At the GGA-PBE level, rhombohedral ordered Ga0.75In0.25N (space group R-3m, No. 166) (external pressure of 20 GPa) shows a computed smallest direct gap of 1.137 eV. As measured, Ga0.75In0.25N (alloy, P63mc) has a band gap of 2.55 eV (film, 105 nm, 295 K, optical transmission).
At the GGA-PBEsol level, tetragonal HfGeO4 (space group P-42_1m, No. 113) shows a computed smallest direct gap of 2.513 eV.
At the DFT-LDA level, trigonal ordered InSe0.75S0.25 (space group P3m1, No. 156) shows a computed smallest direct gap of 0.244 eV.
According to GGA-PBE, monoclinic In2GaAlO6 (space group Cm, No. 8) (under uniaxial strain of -3% in the [010] direction) has a computed smallest direct gap of 1.518 eV.
According to AM05, tetragonal Cs4NaLiSb2Cl12 (space group I4/mmm, No. 139) (under uniaxial strain of -3% in the [001] direction) has a computed smallest direct gap of 1.077 eV.
According to HSE, orthorhombic SnSeO5 (space group Pnma, No. 62) has a computed smallest direct gap of 1.156 eV.
At the HSE06@PBE level, wurtzite GaN ((0001) in-plane biaxial strain of -0.75%) shows a computed smallest direct gap of 3.260 eV. As measured, unstrained GaN (P63mc) has a band gap of 3.39 eV (bulk).
At the GW (G0W0 from PBE) level, trigonal ordered Ti0.5Zr0.5S2 (space group P3m1, No. 156) (under uniaxial strain of +0.75% in the [11-20] direction) shows a computed smallest direct gap of 1.436 eV.
According to HSE, tetragonal LaCuOSe (space group P4/nmm, No. 129) (constrained to the LaCuOTe lattice) has a computed smallest direct gap of 2.111 eV. Measurements on unstrained LaCuOSe (P4/nmm) find a band gap of 2.82 eV.
At the GGA-PBEsol level, trigonal InGaAl2N4 (space group P3m1, No. 156) ((11-20) in-plane biaxial strain of +1%) shows a computed smallest direct gap of 0.780 eV.
According to GGA-PBEsol, orthorhombic Ga2AlSb3 (space group Imm2, No. 44) has a computed smallest direct gap of 0.460 eV.
At the PBE+D3(BJ) level, W4Se5Te3 (space group P3m1) shows a computed smallest direct gap of 0.741 eV.